{"formula": "YScIn2N4", "sg": "P2/m", "xc": "WC", "theoretical electronic band gap [eV]": 1.85}
{"formula": "(110)-oriented half-Heusler HfNiSi surface", "case": "4.0 Å thick film", "xc": "RPBE", "conduction band minimum below the vacuum level [eV]": 3.50}
{"formula": "TaC", "sg": "I4/mmm", "case": "under -1.6% of biaxial strain in the (001) plane", "xc": "WC", "mean density of states in a window of roughly ±0.4 eV centred on EF [states/eV per atom]": 0.308}
{"formula": "NbAs (niobium arsenide)", "sg": "I4_1md, #109", "case": "zirconium on the niobium site (Zr_Nb), 1/18 substitution", "xc": "PBEsol", "substitutional energy [eV]": -0.61}
{"formula": "TaTe4 (tantalum tetratelluride)", "sg": "P4/mcc, #124", "case": "(110) surface plane, 9.2 Å thick film", "xc": "CHGNet 0.3.0 (machine-learned potential)", "γ_surf [J m-2]": 0.01}
{"formula": "indium aluminum arsenide (In2Al3As5)", "sg": "Imm2, #44", "xc": "PBEsol", "electron effective mass m* [mₑ]": 0.07}
{"formula": "Na2CrO4", "sg": "Cmcm", "case": "N substituting for O (3-fold site), 4.17% N", "xc": "PBE", "total magnetization of the cell [μB]": 1, "maximum spin magnetic moment on a single atom [μB]": 0.440}
{"formula": "Ag-In-Sn compound AgInSn", "sg": "P3m1, #156", "case": "(11-20) surface plane, 6.9 Å thick film", "xc": "PBEsol", "mean density of states in a window of roughly ±0.2 eV centred on EF [states/eV per atom]": 0.322}
{"formula": "(100)-oriented alpha-LiFeO2-type lithium indium oxide surface", "case": "4.3 Å thick film", "xc": "PBEsol", "⟨dNN⟩ [Å]": 2.131, "slab thickness between the outermost nuclei [Å]": 2.353, "shortest interatomic distance [Å]": 2.121}
{"formula": "Ni2SbPS6", "sg": "P31m", "case": "sheet, 1 layer", "xc": "rev-vdW-DF2", "remark": "doubtful", "WF [eV]": 5.51}
{"formula": "Ru-Co-Al compound RuCoAl2", "sg": "I4/mmm, #139", "xc": "PBEsol", "remark": "doubtful", "mean density of states in a window of roughly ±0.4 eV centred on EF [states/eV per atom]": 0.500}
{"formula": "BN (boron nitride)", "case": "(110)-oriented film, ~8 Å thick, outermost B replaced by Al", "xc": "PBEsol", "ionization energy [eV]": 2.80}
{"formula": "magnesium cadmium zinc oxide (MgCdZn2O4)", "sg": "P3m1, #156", "case": "(11-20) surface plane, 6.6 Å thick film", "xc": "PBEsol", "⟨dNN⟩ [Å]": 1.937, "slab thickness between the outermost nuclei [Å]": 5.526, "shortest interatomic distance [Å]": 1.853}
{"formula": "IrBr3 (iridium(III) bromide)", "sg": "C2/m, #12", "xc": "SevenNet-0+D3(BJ) (machine-learned potential)", "volume per atom [Å^3/atom]": 26.2, "experiment": "volume = 25.96 Å³/atom (diffraction)"}
{"formula": "Bi2Se", "sg": "P-3m1", "case": "(10-10) surface, 7.2 Å film", "xc": "r2SCAN+D3(BJ)-ATM", "WF [eV]": 3.89}
{"formula": "In2AlN3", "sg": "P3m1", "xc": "PBEsol", "unit-cell parameter a [Å]": 3.393, "c lattice constant [Å]": 16.59}